Computed values

Crystal & Space group & Case & Method & Remark & Result & experiment \\
\hline
zinc-blende ZnS & F-43m & - & PBEsol & - & volume 19.2 Å³ per atom & volume 19.09 Å³/atom (diffraction) \\
NbP & Cmcm & - & PBEsol & - & energy of formation -0.88 eV per atom & - \\
LiZnN & F-43m & - & PET-OMAD-S (machine-learned potential) & - & Poisson's ratio (Hill average) 0.200; longitudinal speed of sound in a polycrystal 7.007 km/s; transverse speed of sound in a polycrystal 4.292 km/s; elastic Debye temperature 665.3 K & - \\
ScGaAl2N4 & P-42m & (001) in-plane biaxial strain of +3.6%, no out-of-plane cell relaxation & HSE06 & - & calculated band gap 3.86 eV & - \\
cubic perovskite cesium cadmium chloride & - & - & PBEsol & - & volume 28.3 Å³ per atom & volume 28.12 Å³/atom (diffraction) \\
KN3 & R-3m & - & PBEsol & - & lowest optical phonon at the zone centre (negative if imaginary) 128.4 cm⁻¹; mean electronic relative permittivity 2.232; long-wavelength refractive index (mean over directions) 1.494; birefringence (extraordinary less ordinary index) 0.384 & KN3 (I4/mcm): electronic permittivity 2.3, size of the birefringence 0.14 (at 589 nm, approximate value) \\
ScF3 (scandium fluoride) & Pm-3m & - & PBEsol & doubtful & mean electron mass 1.55 electron masses & - \\
InGa2AlAs4 & P-4m2 & - & LDA & - & hole mass (harmonic mean over directions) 0.080 m_e & - \\
rhombohedral antimony & R-3m & (10-10)-plane biaxial strain: +1% & PBE & doubtful & density of states within about 0.2 eV of the Fermi level 0.081 states/eV per atom; Drude plasma energy (mean over directions) 1.994 eV & - \\
HfGeN2 & P-6m2 & - & PBEsol & - & Drude plasma energy (mean over directions) 1.989 eV; Drude plasma energy (in the basal plane) 1.692 eV; Drude plasma energy (along c) 2.478 eV; resistivity times mean free path, ρλ (mean over directions) 41.74 10⁻¹⁶ Ω m²; resistivity times mean free path, ρλ (in the basal plane) 46.56 10⁻¹⁶ Ω m²; resistivity times mean free path, ρλ (along c) 34.59 10⁻¹⁶ Ω m² & - \\
GaAlP2 & R3m & same cell size and shape as GaAlAs2 & PBEsol & - & mean distance to the nearest neighbour 2.454 Å; mean distance from the P site to its 4 nearest neighbours 2.454 Å & - \\
ZrHfCN & P4/mmm & same cell size and shape as TiHfCN & PBE & - & density of states within about 0.2 eV of the Fermi level 0.212 states/eV per atom; mean Fermi velocity 9.030 10⁵ m/s & - \\
A15 trimolybdenum silicide & Pm-3n & - & PBEsol & without LO-TO splitting & top optical phonon 339 cm⁻¹ & - \\
GaAlSb2 & C222 & - & LDA & - & density of states within about 0.2 eV of the Fermi level 0.364 states/eV per atom; mean Fermi velocity 10.26 10⁵ m/s; Drude plasma energy (mean over directions) 7.240 eV; resistivity times mean free path, ρλ (mean over directions) 11.44 10⁻¹⁶ Ω m² & - \\
zircon-type lutetium phosphate & I41/amd & at 12 GPa & PET-OMAD-S (machine-learned potential) & - & shear modulus (Hill average) 92.87 GPa; Young's modulus (Hill average) 245.1 GPa; elastic constant C11 410.7 GPa; elastic constant C12 141.5 GPa; elastic constant C13 130.9 GPa; elastic constant C33 408.4 GPa & LuPO4 (I41/amd) at ambient pressure: shear modulus 73.3 GPa (Hill average of elastic constants measured by Brillouin scattering), Young's modulus 192.1 GPa (Hill average of elastic constants measured by Brillouin scattering), C11 320 GPa (Brillouin scattering), C12 36 GPa (Brillouin scattering), C13 115 GPa (Brillouin scattering), C33 382 GPa (Brillouin scattering) \\
BeZnS2 & P-4m2 & -1.2% [001] uniaxial strain & HSE06 & - & calculated band gap 4.12 eV & - \\
AlB2-type VB2 & P6/mmm & - & r2SCAN & - & resistivity at 300 K 8.1 μΩ cm & resistivity 23 μΩ cm (AlB2 type) \\
GeSi3 & P-4m2 & -2.4% biaxial strain in the (001) plane & PBE & doubtful: the gap is so narrow that the bands may be crossed or inverted & calculated band gap 0.09 eV & - \\
WSi & P-6m2 & - & PBEsol & - & density 12.00 g/cm³; mean distance to the nearest neighbour 2.508 Å; lattice constant a 3.107 Å; lattice constant c 3.506 Å; mean distance from the Si site to its 6 nearest neighbours 2.508 Å & - \\
AlB2-type ZrB2 & P6/mmm & -0.8% uniaxial strain along [11-20] & PET-MAD-S 1.6 (machine-learned potential) & - & energy relative to the unstrained cell 0.786 meV/atom; uniaxial stress, positive in tension -3.129 GPa & - \\
Cu3In2GaO6 & C2/m & - & LDA & doubtful & hole mass (harmonic mean over directions) 4.488 m_e & - \\
InBN2 & P-4m2 & - & PBEsol & - & hole mass (harmonic mean over directions) 0.294 m_e; shear modulus (Hill average) 113.6 GPa; Young's modulus (Hill average) 290.6 GPa; elastic constant C11 397.5 GPa; elastic constant C12 73.52 GPa & - \\
monteponite (cadmium oxide) & - & (111)-plane biaxial strain: +1.5% & LDA & doubtful & density of states within about 0.2 eV of the Fermi level 0.047 states/eV per atom & - \\
BeTe (beryllium telluride) & F-43m & +1% [111] uniaxial strain & CHGNet 0.3.0 (machine-learned potential) & - & energy relative to the unstrained cell 0.678 meV/atom; uniaxial stress, positive in tension 0.800 GPa & - \\
cubic silver oxide & - & - & WC & - & volume 17.7 Å³ per atom & volume 17.50 Å³/atom (diffraction) \\
B3 aluminum phosphide & - & (001)-plane biaxial strain: +1% & PBEsol & - & volume 20.7 Å³ per atom & - \\
CuAuSn & I4/mmm & - & PBE & - & energy of formation -0.10 eV per atom & - \\
C (carbon) & R-3m & at 2 GPa & GFN1-xTB (tight binding) & - & volume 8.2 Å³ per atom & C (Fd-3m) at ambient pressure: volume 5.67 Å³/atom (303 K, diffraction) \\
B2AsN & P-4m2 & - & PBEsol & - & highest zone-centre vibration of the computed cell 940.3 cm⁻¹; energy of mixing from BN and BAs in the F-43m structure 714.3 meV/atom & - \\
anti-CdCl2-type cesium oxide & - & at 4.5 GPa & PBEsol & - & elastic constant C13 33.67 GPa; elastic constant C33 55.50 GPa; elastic constant C44 15.35 GPa; Poisson's ratio (Hill average) 0.360; longitudinal speed of sound in a polycrystal 3.066 km/s; transverse speed of sound in a polycrystal 1.435 km/s & - \\
Nb2MoCN2 & P-6m2 & - & PBE & - & calculated band gap 0.00 eV & - \\
K2S (potassium sulfide) & Fm-3m & at 2 GPa & GW (G₀W₀@PBE) & - & calculated band gap 4.41 eV & - \\